Within MEAM (force field), the (100) surface of MnFe7 [Cmmm] (6.9 Å film) is found to have a surface energy σ of 2.38 J/m^2.

In2Ga3AsSb4 [Imm2] was studied in r²SCAN0, where its theoretical width of the largest electronic gap close to E_F equals 1.093 eV and its theoretical gap between the highest occupied and lowest unoccupied levels equals 1.093 eV.

A substitutional iridium impurity at the niobium site (Ir_{Nb}) in palmierite-type Ba3Nb2O8 (site fraction 1/4) was studied in optPBE-vdW, where its theoretical gap between the highest occupied and lowest unoccupied levels equals 0.839 eV.

Si substituting for O (next to 2 Mo and 1 Ni) in wolframite-type NiMoO4 [P2/c] (1 in 32) was studied in r²SCANh (remark: not the ground state; doubtful: the cell isn't fully relaxed), where its theoretical width of the largest electronic gap close to E_F equals 1.276 eV, its net spin magnetization integrated over the cell equals 12 Bohr magnetons and its largest atomic spin magnetic moment equals 1.691 Bohr magnetons. As measured, undoped NiMoO4 (P2/c) has a band gap of 1.7 eV (polycrystal, 295 K, optical reflectance edge).

A substitutional bromine impurity at the tellurium site (Br_{Te}) in a sheet of TaWS3Te (site fraction 1/6) was studied in r²SCAN (remark: doubtful), where its WF equals 5.78 eV.

The neutral cesium self-interstitial (Cs_{i}) in Cs2SiH6 [P-3m1] (54-atom cell, μ_i = μ_i(pure element)) was studied in GGA-PBEsol, where its formation energy E_f equals 4.10 eV.

A neutral O vacancy (site 8 of 8) in Sc3Cd2InO8 [Cm] (28-atom cell) was studied in r²SCAN, where its average nearest-neighbor outward relaxation at the defect site equals -0.151 Å and its greatest distance moved by any host atom equals 0.324 Å.

Pt3Cu2 [R-3m] was studied in GGA-PBEsol, where its formation energy equals -0.12 eV atom⁻¹.

Within rSCAN, In2Al2Se3Te [Pm] (remark: doubtful: it includes the strain energy of another functional's geometry) is found to have a formation energy of -0.69 eV atom⁻¹.

The (010) surface of CaH2PbO2Br2 [Cm] (5.8 Å film) was studied in r²SCAN, where its surface energy σ equals 0.45 J/m^2.

Within r²SCAN, a (110) film of Cr3Pd2 (about 8 Å thick) is found to have a theoretical band gap of 0.00 eV.

the intermetallic FeCo2Ni2 (110) surface [I4mm] (thickness t = 7.0 Å) was studied in GGA-PBEsol, where its WF equals 4.80 eV.